DFT results

When the ZnTeO<sub>4</sub>(100) surface (space group #62) (14.6 Å film) is calculated with DFT-PBE, the work function is 5.95 eV. We ran DFT-PBE on LaAlGe (space group #109) (remark: doubtful) and found that its density of states N(E) averaged over approximately E<sub>F</sub> ± 0.2 eV is 0.232 states/eV per atom. When the (0001) surface of Rb3Bi (space group P63/mmc) (11.6 Å film) is calculated with WC, the ionization potential (IP) is 1.43 eV. When the CoCu<sub>4</sub>(100) surface (space group #12) (3.7 Å film) is calculated with DFT-PBEsol, the density of states N(E) averaged over approximately E<sub>F</sub> ± 0.2 eV is 0.862 states/eV per atom, the spin polarization ratio near the Fermi energy is -58.07 % and the maximum site-projected spin moment is 1.689 Bohr magnetons. We ran DFT (LDA) on the SnSi<sub>3</sub>(110) surface (space group #12) (11.6 Å film, hydrogen-capped) and found that its electron affinity (EA) is 3.84 eV. We ran DFT-r2SCAN on As on the S site (As<sub>S</sub>) in rhombohedral Cr<sub>2</sub>S<sub>3</sub> (1 in 18) and found that its total spin moment m<sub>s</sub> of the cell is 1.028 Bohr magnetons and its maximum site-projected spin moment is 2.999 Bohr magnetons. We ran DFT-PBEsol on a two-dimensional (2D) nanosheet of W<sub>2</sub>MoReSe<sub>4</sub>S<sub>4</sub> (remark: doubtful: the cells may be in different spin or electronic states, so their differences needn't come from the stated change) and found that its mixing enthalpy ΔH<sub>mix</sub> with respect to W<sub>2</sub>MoReS<sub>8</sub> and W<sub>2</sub>MoReSe<sub>8</sub> in the same 2D structure is -4.445 meV atom⁻¹. We ran DFT-PBE on Ba on the La site (Ba<sub>La</sub>) in LaAgO<sub>2</sub> (space group #166) (1 in 7) and found that its total spin moment m<sub>s</sub> of the cell is 0.992 Bohr magnetons and its maximum site-projected spin moment is 0.055 Bohr magnetons. We ran HSE03 on a (101) surface slab of Ni<sub>2</sub>TlS<sub>2</sub> (about 7 Å thick, with Te for the outermost S) (remark: doubtful: this k-mesh is coarse for a metal) and found that its work function is 4.61 eV. When the zinc-blende InP(110) surface (space group #216) (6.2 Å film) is calculated with PET-MAD-S 1.6+D3(BJ) (machine-learned potential), the E<sub>surf</sub> is 0.91 J/m^2. As measured, it has a surface energy of 0.86 J/m² ((110) face, fracture surface energy). When Pb<sub>3</sub>ZrTi<sub>2</sub>O<sub>9</sub> (space group #6) is calculated with DFT-PBEsol, the a is 5.797 angstrom, the unit-cell parameter b is 3.960 angstrom and the unit-cell parameter c is 8.938 angstrom. When the WMoN(110) surface (space group #109) (4.5 Å film) is calculated with DFT-PBEsol, the density of states N(E) averaged over approximately E<sub>F</sub> ± 0.2 eV is 0.966 states/eV per atom. When a neutral Hf-on-La antisite (Hf<sub>La</sub>) in LaYHf<sub>2</sub>O<sub>7</sub> (space group #74) (44-atom cell) is calculated with DFT-PBE (remark: doubtful), the total spin moment m<sub>s</sub> of the cell is 0.000 Bohr magnetons and the maximum site-projected spin moment is 0.000 Bohr magnetons. We ran vdW-DF-cx on a two-dimensional (2D) nanosheet of rhombohedral WS<sub>2</sub> (5 layers) and found that its calculated energy band gap is 1.05 eV. In the lab, WS2 (3-layer polytype, R3m) shows an optical gap of 1.7 eV (nanostructure, 2 layers, photoluminescence). When La3ScO6 (space group R3) is calculated with DFT-PBEsol, the a is 5.946 angstrom and the unit-cell parameter c is 16.81 angstrom. When a neutral C vacancy (V<sub>C</sub>) (5-fold site) in ScAl<sub>3</sub>C<sub>3</sub> (space group #194) (42-atom cell) is calculated with DFT-r2SCAN, the average outward movement of the atoms coordinating the defect site is 0.012 angstrom and the largest atomic shift in the host crystal is 0.107 angstrom. We ran DFT-r2SCAN on the (11-20) facet of Pb3SSeTe (space group No. 156) (4.4 Å slab) and found that its ionization potential (IP) is 5.04 eV. When Pb substituting for Si in beta-tin Si (space group I41/amd) (1 in 32) is calculated with vdW-DF-cx (remark: doubtful: it includes the strain energy of another functional's geometry), the substitution energy E<sub>sub</sub> is 1.15 eV. When a two-dimensional (2D) nanosheet of Sb<sub>2</sub>OTe<sub>2</sub> (space group #12) (1 layer) is calculated with PBEsol+D3(BJ), the ionization potential (IP) is 4.47 eV. We ran DFT-r2SCAN on MgLi (space group R-3m) and found that its density of states N(E) averaged over approximately E<sub>F</sub> ± 0.4 eV is 0.388 states/eV per atom. We ran DFT (LDA) on a neutral interstitial Cu atom (Cu<sub>i</sub>) in GaAlAs<sub>2</sub> (space group #21) (24-atom cell, from the pure elements) (remark: doubtful: it includes the strain energy of another functional's geometry) and found that its formation energy E<sub>f</sub> is 1.47 eV. We ran PBE0@PBE on the (11-20) surface of MgZnO2 (space group R-3m) (7.6 Å film) and found that its calculated energy band gap is 3.25 eV. Experiment gives Mg0.5Zn0.5O (alloy) a band gap of 4.5 eV (film, metastable solid solution). When a neutral Sn-on-Si antisite (Sn<sub>Si</sub>) in Sn<sub>3</sub>SiC<sub>4</sub> (space group #215) (32-atom cell, from the pure elements) is calculated with RPBE+D3 (remark: doubtful: it includes the strain energy of another functional's geometry), the formation energy E<sub>f</sub> is 2.32 eV. When the (110) surface of 3C-SiC (space group F-43m) (15.4 Å film, hydrogen-capped) is calculated with HSE06@PBE, the calculated energy band gap is 2.61 eV. As measured, bulk SiC (β (cubic, diamond-type), F-43m) has a band gap of 2.2 eV.